Simulation summary

crystal	space group	system	experiment	theory	remark	result
YAlAs<sub>2</sub>	P3m1	-	-	vdW-DF2	-	hole effective mass (harmonic mean over directions) 1.795 m0
PtPd2Cu	P4/mmm	-	-	r2SCAN+rVV10	-	atomic volume 14 Å³/atom
Ta<sub>3</sub>Nb<sub>4</sub>	I4/mmm	-	-	r²SCAN	-	lowest Γ-point phonon frequency excluding acoustic modes (imaginary reported as negative) 37.10 cm^-1
BaTiP<sub>2</sub>S<sub>8</sub>	P-3	+3% (0001) biaxial strain	-	GGA-PBEsol	-	calculated minimum vertical band gap 0.924 eV
ordered ZnSn<sub>0.5</sub>Si<sub>0.5</sub>O<sub>3</sub>	R3	+3.6% biaxial (11-20) strain at constant perpendicular cell length	-	GGA-PBEsol	-	elastic strain energy 34.80 meV atom⁻¹; half-trace of the in-plane stress tensor (compression negative) 14.40 GPa
RhAg	P-3m1	using the RhPd cell parameters	-	r²SCAN	-	phonon-limited basal-plane resistivity at 300 K 8.169 micro-ohm cm; phonon-limited resistivity along the c axis at 300 K 9.863 micro-ohm cm; electron-phonon coupling parameter 0.234; electronic mean free path at T = 300 K 10.45 nm
ordered PdNi<sub>2</sub>Zn<sub>0.5</sub>Cd<sub>2.5</sub>	I4/mmm	P = 6 GPa	-	rev-vdW-DF2	-	atomic volume 15 Å³/atom
Ca<sub>2</sub>IrH<sub>5</sub>	I4mm	-	-	GGA-PBEsol	-	heat of formation -0.7 eV per atom
rock-salt PbSe	Fm-3m	-1% biaxial strain in the (110) plane	unstrained PbSe (NaCl type, Fm-3m): zone-centre TO phonon = 44 cm⁻¹ (77 K)	rev-vdW-DF2	without LO-TO splitting	maximum zone-center phonon frequency (no LO-TO splitting) 61 cm^-1
CrTiCoSi	F-43m	-	-	GGA-PBEsol	-	atomic volume 12 Å³/atom
tetragonal perovskite SrRuO<sub>3</sub>	I4/mcm	+0.5% (110) biaxial strain	unstrained SrRuO3 (Pnma): band gap = 0 eV (a metal, no gap)	HSE06	-	calculated VBM–CBM gap 0.0 eV
ordered Mg<sub>2</sub>Si<sub>0.5</sub>Ge<sub>0.5</sub>O<sub>4</sub>	F-43m	-	-	GGA-PBEsol	-	calculated minimum vertical band gap 3.895 eV
CaCdAsH	P6<sub>3</sub>mc	+1.5% strain along [11-20], no Poisson relaxation	-	r²SCAN	-	lowest Γ-point phonon frequency excluding acoustic modes (imaginary reported as negative) 58.66 cm^-1; ε<sub>∞</sub> (isotropic average) 8.192; isotropically averaged refractive index n(λ → ∞) 2.862
SrPdIn	P-6m2	-	-	r²SCAN	-	average DOS within approximately ±0.2 eV of the Fermi level 0.630 states/eV per atom; avg. Fermi velocity v<sub>F</sub> 5.936 10⁵ m/s; direction-averaged Drude plasma frequency 5.480 eV; Drude ħω_p (ab-plane component) 5.903 eV; c-axis unscreened plasma energy 4.516 eV; product of resistivity and electron mean free path, averaged over directions 12.69 10⁻¹⁶ Ω m²
Tl5P3S3	Pmm2	-	-	r²SCAN	-	D<sub>calc</sub> 6.380 g/cm³; average nearest-neighbor distance ⟨d<sub>NN</sub>⟩ 2.557 Å; a 4.202 Å; unit-cell edge length b 12.59 Å; unit-cell parameter c 5.961 Å; mean bond length at the Tl site for 4-fold coordination 2.593 Å
TaW<sub>2</sub>ReP<sub>4</sub>	P-6m2	-	-	r²SCAN	-	phonon-limited basal-plane resistivity at 300 K 30.29 micro-ohm cm; electron-phonon coupling parameter 0.504; electronic mean free path at T = 300 K 4.958 nm
PdSbAs	Pmn21	+1.6% biaxial strain in the (001) plane	-	HSE06	-	atomic volume 21 Å³/atom
AsPO4	Cmcm	-	-	GGA-PBEsol	-	ε<sub>∞</sub> (isotropic average) 3.745; isotropically averaged refractive index n(λ → ∞) 1.935
ilmenite CdSnO<sub>3</sub>	R-3	uniaxial strain ε = +1.5% along [11-20]	-	r2SCAN+D3(BJ)	-	static ε<sub>r</sub> 11
ordered Mg<sub>0.25</sub>Cd<sub>0.75</sub>S	P-43m	-2.4% biaxial (001) strain at constant perpendicular cell length	-	GGA-PBEsol	without LO-TO splitting	maximum zone-center phonon frequency (no LO-TO splitting) 365 cm^-1
CsGaS<sub>2</sub>	R-3m	-	CsGaS2 (C2/c): volume = 30.83 Å³/atom (diffraction)	r2SCAN+rVV10	-	atomic volume 24 Å³/atom
RePt<sub>3</sub>	I4/mmm	-	-	MACE-MPA-0 (machine-learned potential)	-	B<sub>0</sub> 324 GPa
MgCd<sub>2</sub>BeSe<sub>4</sub>	Pm	-	-	LDA	-	hole effective mass (harmonic mean over directions) 0.298 m0
CaSc<sub>2</sub>ZrO<sub>6</sub>	R3	P = 5 GPa	-	r²SCAN	-	relative volume change -2.929 %